DFT results

Task: estimate the r2SCAN result for LuFeSi (space group P4/nmm).
Answer: cell volume per atom 16 Å^3/atom

Task: estimate the r2SCAN result for Mg5S2SeTe2 (space group C2/m).
Answer: cell volume per atom 22 Å^3/atom

Q: What does PBEsol give for Sc4In3N7 (space group I4/mmm) (at 6 gigapascals)?
A: The cell volume per atom is 11 Å^3/atom.

Task: estimate the MEAM (force field) result for Mn4CoNi3 (space group Fmm2).
Answer: cell volume per atom 12 Å^3/atom

Task: estimate the HSE06 result for RhMn3Ag2 (space group Pm) (remark: doubtful).
Answer: cell volume per atom 16 Å^3/atom

Q: What does PBEsol give for PbP2O6 (space group P-31m) (at 7.5 gigapascals)?
A: The cell volume per atom is 11 Å^3/atom.
Experimentally, PbP2O6 (P21/c) at ambient pressure has a volume of 13.91 Å³/atom (diffraction).

Task: estimate the PBEsol result for CrNi6Sb (space group P4/mmm) (+0.8% uniaxial strain along [110]).
Answer: cell volume per atom 12 Å^3/atom

Q: What does rVV10 give for C12H8AuN5O3 (space group C2)?
A: The cell volume per atom is 11 Å^3/atom.